Simulation summary

1. InWSr2O6 (Fm-3m): HLE17 (remark: doubtful: the average over energy may be far from the value at the Fermi level itself, and can even change the other way) density of states within about 0.2 eV of the Fermi energy 0.842 states/eV per atom
2. Zn3MgS4 (P-43m): r2SCAN+SOC computed minimum direct energy gap 2.922 eV [experiment: Zn0.75Mg0.25S (alloy, P63mc): band gap 3.95 eV (film, 300 K, optical transmission)]